DFT results

tetragonal Fe$_2$MgO$_4$ in #141 / DFT (PBE) / atomic volume: 11.0 Å³/atom [experimental value: Fe2MgO4 (P4122): volume = 9.98 Å³/atom (diffraction)]